Calculated properties

CdSn4Se5 in I4/m, +0.75% biaxial strain in the (001) plane | HSE06 | computed bandgap 0.24 eV
Hf₆CoSe₂ in P6̄2m, hexagonal, ε_[11̄00] = +2.4%, uniaxial | r2SCAN | computed bandgap 0.00 eV
ZrGeO4 in I41/a | PBEsol | computed bandgap 3.91 eV
TiCl₂ in Fmm2, orthorhombic, (010)-plane biaxial strain: +0.5% | DD-RSH-CAM | computed bandgap 1.27 eV
GaSc₂N₃ in Cmcm, orthorhombic, Cmcm chemical order, 22% hetero-pairs | r2SCAN | computed bandgap 1.27 eV
As4S3 in R-3m | r2SCAN+D3(BJ) | computed bandgap 0.00 eV
FeCo₂Ni₉ in P4/mmm, tetragonal, at 4 GPa | r2SCAN | computed bandgap 0.00 eV
Ti₃AlC₂ in P6₃/mmc, hexagonal, (112̄0)-plane biaxial strain: -2% | HSE06 | computed bandgap 0.00 eV; vs experiment: unstrained Ti3AlC2 (MAX phase, P63/mmc): band gap = 0 eV (a metal, no gap)
MgTlAlTe₄ in I4̄, tetragonal | HSE06 | computed bandgap 1.21 eV
LiLa₂RuO₆ in C2/m, monoclinic, (001) in-plane biaxial strain of -3.6%, no out-of-plane cell relaxation | HSE06 | computed bandgap 2.09 eV
Al4SiC4 in P63mc, -3% biaxial strain in the (0001) plane | HSE06 | computed bandgap 1.85 eV; vs experiment: unstrained Al4SiC4 (hexagonal wurtzite-type Al4SiC4, P63mc): band gap = 2.5 eV (phase modulated spectroscopic ellipsometry)
RbKCuP in P2₁/m, monoclinic | LAK | computed bandgap 1.49 eV
BaYAgSe₃ in Cmcm, orthorhombic, (001)-plane biaxial strain: +2% | HSE06 | computed bandgap 2.20 eV
W3Ru4Ti in I4/mmm, on the lattice of Nb3Ru4Ti | WC | computed bandgap 0.00 eV
Ca2GaTe4 in P21/m, on the lattice of Ba2GaTe4 | HSE06 | computed bandgap 0.00 eV
Pt₃S₂Te₂Se₂, 2D form, both in-plane lattice constants changed by +1% | PBEsol | computed bandgap 0.90 eV